DFT results

rhombohedral Ta₂AgLiO₆ in R3, no. 146
functional: PBE
average electron effective mass: 0.99 m_e

monoclinic Al₄PAs₂Sb in Cm, no. 8
functional: GFN1-xTB (tight binding)
V/N: 22.3 Å³ per atom

Li2SbPO6 in R-3
functional: PBEsol
average electron effective mass: 0.63 m_e

tetragonal Ga₅CoTi in P4/mmm, no. 123, under 12 GPa
functional: PBE
theoretical band gap: 0.00 eV

GeSb₂Se₂Te₂, 2D form
functional: PBE
remark: doubtful
IP: 5.65 eV

monoclinic NbS₂Cl₂ in C2/m, no. 12, under uniaxial strain of -3.6% in the [001] direction
functional: GW (G0W0 from PBEsol)
theoretical band gap: 2.28 eV
experimental value: unstrained NbS2Cl2 (C2/m): band gap 1.89 eV (single crystal, 298 K, indirect, optical absorption)

tetragonal Lu₂CuNaO₄ in I4̄m2, no. 119
functional: PBEsol
theoretical density: 8.477 g/cm³
mean nearest-neighbour distance: 2.201 Å
lattice constant a: 4.363 Å
mean distance d_avg of the 4 nearest atoms from the Cu site: 2.205 Å

tetragonal YScLa₂O₆ in P4/mmm, no. 123
functional: PBE
remark: doubtful
directionally averaged hole effective mass (harmonic mean): 0.688 m_e

tetragonal MoTi₃CrN₅ in I4mm, no. 107
functional: PET-OMat-S (machine-learned potential)
remark: not the ground state
V/N: 9.5 Å³ per atom

trigonal Ge₄PbC₃ in P3m1, no. 156
functional: GFN1-xTB (tight binding)
remark: without LO-TO splitting
top zone-centre optical mode: 867 cm-1

hexagonal AlInO₃ in P6₃/mmc, no. 194, (0001) plane strained biaxially by +1.5%, remaining dimensions unchanged
functional: PET-OMAD-S (machine-learned potential)
E_strain: 6.581 meV per atom
mean in-plane stress σ_∥ (positive = tensile): 6.185 GPa

rhombohedral LiNaClBr in R3m, no. 160, under 1 GPa
functional: LAK
theoretical direct gap E_g,dir: 5.834 eV

monoclinic SnTaTe₄ in P2/m, no. 10
functional: LDA
remark: doubtful: it includes the strain energy of another functional's geometry
E_f: -0.20 eV/atom

hcp Ag in P63/mmc
functional: r²SCAN
remark: doubtful: it includes the strain energy of another functional's geometry
ΔE vs. FCC: 4.60 meV per atom

cubic PdPtSi in F4̄3m, no. 216, under uniaxial strain of +1.5% in the [001] direction
functional: PET-MAD-S 1.6 (machine-learned potential)
V/N: 15.4 Å³ per atom

hexagonal close-packed La, under uniaxial strain of -1.2% in the [112̄0] direction
functional: PET-MAD-S 1.6 (machine-learned potential)
remark: doubtful: it relaxed to a cell whose proportions differ from the given one's by over 8%
E_strain: 0.566 meV per atom
longitudinal stress in uniaxial tension (+) or compression (−): -0.435 GPa

monoclinic SnSi₃CGe₃ in Cm, no. 8, under uniaxial strain of +1% in the [100] direction
functional: PBEsol
distance from tin to the furthest atom in its first coordination sphere: 2.257 Å
strain averaged over the two transverse directions: -0.230 %

L12 TaCo3 in Pm-3m, -0.75% biaxial strain in the (110) plane
functional: EAM (force field)
E_strain: 1.628 meV per atom
mean in-plane stress σ_∥ (positive = tensile): -2.827 GPa

Sr2TiNbO6 in I4/m, +3% biaxial strain in the (001) plane
functional: AM05
V/N: 13.0 Å³ per atom

tetragonal Zr₂PbBaO₆ in P4/mmm, no. 123, under biaxial strain of +1% in the (001) plane
functional: PBE
V/N: 15.1 Å³ per atom

tetragonal Co₂IrTa in P4/mmm, no. 123
functional: PBEsol
theoretical density: 16.07 g/cm³
mean nearest-neighbour distance: 2.611 Å
lattice constant a: 3.722 Å
c-axis length: 3.663 Å
mean distance d_avg of the 12 nearest atoms from the Ir site: 2.618 Å

CsKFe4As4 in Cmmm
functional: PBE
lattice constant a: 5.310 Å
lattice constant b: 15.05 Å
c-axis length: 5.308 Å
theoretical density: 5.441 g/cm³
mean nearest-neighbour distance: 2.584 Å
min. Fe–1NN distance: 2.342 Å

cubic Sn₃Si₅ in P4̄3m, no. 215
functional: r²SCAN
remark: doubtful: it includes the strain energy of another functional's geometry
E_f: 0.14 eV/atom

cubic BaZrO3 in Pm-3m
functional: revPBE
remark: doubtful: it includes the strain energy of another functional's geometry
E_f: -3.10 eV/atom
experimental value: formation enthalpy -1780 kJ/mol, or -3.689 eV/atom (298 K, Barin's thermochemical tables)

monoclinic In₄BAl₃N₈ in Cm, no. 8
functional: PBE
average electron effective mass: 0.15 m_e

orthorhombic AlMo₃ in Immm, no. 71
functional: r²SCAN
lattice constant a: 3.177 Å
lattice constant b: 4.410 Å
c-axis length: 8.791 Å
theoretical density: 8.489 g/cm³
mean nearest-neighbour distance: 2.657 Å
min. Al–1NN distance: 2.718 Å
experimental value: AlMo3 (Pm-3n): density 8.2 g/cm³

ZrPtS4 in P3m1
functional: MACE-MPA-0+D3(BJ) (machine-learned potential)
V/N: 20.6 Å³ per atom

Li2FeP2Se6 in P312
functional: PET-OMat-S (machine-learned potential)
isotropic shear modulus μ (Hill approximation): 17.73 GPa
VRH Young's modulus: 45.09 GPa
elastic stiffness coefficient c11: 83.08 GPa
elastic stiffness coefficient c12: 33.77 GPa
elastic stiffness coefficient c13: 12.18 GPa
elastic stiffness coefficient c33: 40.57 GPa

cubic InPdLi₂ in F4̄3m, no. 216
functional: PW91
V/N: 16.7 Å³ per atom

CdZnO2 in P3m1, -1.5% biaxial strain in the (0001) plane, other dimensions held
functional: PBEsol
E_strain: 5.123 meV per atom
mean in-plane stress σ_∥ (positive = tensile): -3.747 GPa

hexagonal HgCdTe₂ in P6̄m2, no. 187, relaxed from P6̄m2
functional: PBE+D3(BJ)
remark: doubtful: it relaxed to a cell whose proportions differ from the given one's by over 8%
V/N: 34.3 Å³ per atom

tetragonal ReWO₆ in P4/mmm, no. 123, under +3.6% shear between [001] and [100]
functional: PBE
mean nearest-neighbour distance: 1.900 Å
min. O–1NN distance: 1.887 Å
distance from oxygen to the furthest atom in its first coordination sphere: 1.929 Å